Compound	Symmetry	Case	lab value	Method	Remark	Magnetic moment [Bohr magnetons per atom]
Cr3CAs	Cmcm	(110) surface, 11.2 Å film	-	r2SCAN	not the ground state; doubtful	1.05
platinum cobalt germanide (PtCoGe)	P3m1	(112̄0) face, t_film = 4.0 Å	-	HSE12s	-	0.72
NdScO3	Pnma	-	-	mTASK	-	0.60
Ni₂MnGa intermetallic	I4/mmm	(100) face, t_film = 7.5 Å	-	MS0	-	1.23
CrPd3Cu3	P63/m	(0001) surface, 6.6 Å film	-	PBEsol	not the ground state	0.56
chromium tantalum niobium fluoride (Cr₂TaNbF₁₂)	I4/mmm	-	-	PBEsol	-	0.27
dysprosium silver antimonide (DyAgSb₂)	P4/nmm	-	saturation moment per atom = 2.525 μB (in a saturating field, in the basal plane, 2 K, magnetisation)	HSE06	-	1.24
half-Heusler NiMnSb	F-43m	(110) surface, 10.3 Å film	-	LDA	-	1.33
barium iron selenide (Ba₂FeSe)	P2₁/m	-	-	PBEsol	-	0.55
FePt4Pd	P4/mmm	(110) surface, 3.9 Å film	-	HSE06	-	0.94
CeC2	-	(110) film, about 10 Å thick, with Sr for the outermost Ce	-	r2SCAN	-	0.14
YAu intermetallic	-	(100) thin film, roughly 11 Å in thickness, outermost Au sites occupied by Co	-	BEEF-vdW	-	0.13
CuSr₂Ge₂O₇	P4̄2₁m	(100) face, t_film = 8.3 Å	-	SOGGA	-	0.08
nickel palladium fluoride (NiPdF₁₀)	P1̄	-	-	TM	-	0.33
MoFe₄ intermetallic	I4/m	-	-	r2SCAN	doubtful	1.79
NaCoF3	Pnma	-	-	PBEsol	not the ground state	0.60
RhBaTeO₆	-	(112̄0) thin film, approximately 8 Å thick, indexed in the unit cell of the ordered structure	-	HSE06	-	0.11
Ni₃Cu₄ intermetallic	C2/m	(001) face, t_film = 5.2 Å	-	r2SCAN	-	0.31
zinc cobalt fluoride (Zn₃CoF₈)	C2/m	-	-	PBEsol	-	0.25
CoPt₂Pd₂ intermetallic	I4/mmm	(110) face, t_film = 3.8 Å	-	PBEsol	-	0.68
MnMgCd₆S₄Se₄	P2/m	-	-	r2SCAN	-	0.31
ScCoFeGe2	I-4m2	(100) surface, 7.7 Å film	-	HISS	-	0.83
Rh3Ni	Pm-3m	(111) surface, 4.3 Å film	-	PBEsol	-	0.44
vanadium ruthenium gallium silicide (V₂Ru₄GaSi)	P4₂/mmc	-	-	r2SCAN	-	0.09
MnNi₅Ga₂ intermetallic	Fmmm	-	-	r2SCAN	-	0.65
yttrium nickel fluoride (Y₂NiF₈)	C2/m	-	-	r2SCAN+rVV10	-	0.18
vanadium indium oxide (V₃InO₆)	R3	-	-	r2SCAN	-	0.60
MnFe₄PtNi₂ intermetallic	Cm	(010) face, t_film = 5.4 Å	-	LDA	-	2.04
lanthanum nickel titanium oxide (La₂NiTiO₆)	R3̄	(112̄0) face, t_film = 8.3 Å	-	r2SCAN	not the ground state	0.20
Co₂Ni₂Cu intermetallic	P3̄m1	-	-	r2SCAN	-	0.97
sodium uranium oxide (Na₂UO₃)	C2/m	(010) face, t_film = 15.3 Å	-	PBEsol	-	0.33
perovskite FeCaO₃	Pnma	(100) face, t_film = 10.5 Å	-	mBEEF	-	0.80